Crystal	Symmetry	System	expt.	Functional	Result
B2NP	P3m1, #156	biaxial ε_∥ = +1.5%, (0001) plane	-	PET-OMat-S (machine-learned potential)	volume 9.0 Å³/atom
AlBN2	P-4m2, #115	-	-	DFT (PBEsol)	shear modulus (Hill average) 179.8 GPa; Young's modulus (Hill average) 440.6 GPa; elastic constant C11 566.1 GPa; elastic constant C12 39.84 GPa; elastic constant C13 171.4 GPa
alpha-magnesium bismuthide	-	-	-	DFT (LDA)	volume 27.3 Å³/atom
Al2ScGaN4	R-3m, #166	-	-	DFT (PBEsol)	bulk modulus 238 GPa
sphalerite (zinc sulfide)	-	-	volume = 19.78 Å³/atom (diffraction)	PET-MAD-S 1.6 (machine-learned potential)	volume 19.6 Å³/atom
NaLi3I4	Pm-3m	-	-	DFT (PBE)	hole mass (harmonic mean over directions) 0.729 m_e; shear modulus (Hill average) 10.96 GPa; Young's modulus (Hill average) 27.40 GPa; highest zone-centre vibration of the computed cell 165.7 cm⁻¹; energy of mixing from NaI and LiI in the Fm-3m structure 20.48 meV/atom; Poisson's ratio (Hill average) 0.250
niggliite (SnPt)	-	P = 4 GPa	-	DFT (LDA)	density of states within about 0.2 eV of the Fermi level 0.344 states/eV per atom; mean Fermi velocity 10.04 10⁵ m/s
Ru2LuSi2	I4/mmm, #139	-	-	DFT (PBE)	density of states within about 0.2 eV of the Fermi level 0.499 states/eV per atom
cubic lithium iodide	-	uniaxially strained by +2% along [001], zero transverse strain	-	DFT (PBEsol)	lowest optical phonon at the zone centre (negative if imaginary) 121.6 cm⁻¹
TiWN	R3m, #160	-	-	DFT (PBEsol)	elastic constant C13 205.5 GPa; elastic constant C33 461.6 GPa; elastic constant C44 47.17 GPa; Drude plasma energy (mean over directions) 4.745 eV; Drude plasma energy (in the basal plane) 4.769 eV; Drude plasma energy (along c) 4.697 eV
B1 scandium monosulfide	-	-	-	PET-OMAD-S (machine-learned potential)	shear modulus (Hill average) 58.34 GPa; Young's modulus (Hill average) 147.7 GPa; elastic constant C11 267.6 GPa; elastic constant C12 23.76 GPa; elastic constant C44 33.85 GPa; Poisson's ratio (Hill average) 0.266
ordered Mg0.5Zn0.5Te	P3m1, #156	-	-	PET-OMAD-S (machine-learned potential)	shear modulus (Hill average) 15.44 GPa; Young's modulus (Hill average) 41.15 GPa; elastic constant C11 61.68 GPa; elastic constant C12 32.04 GPa; elastic constant C13 26.05 GPa; elastic constant C33 77.29 GPa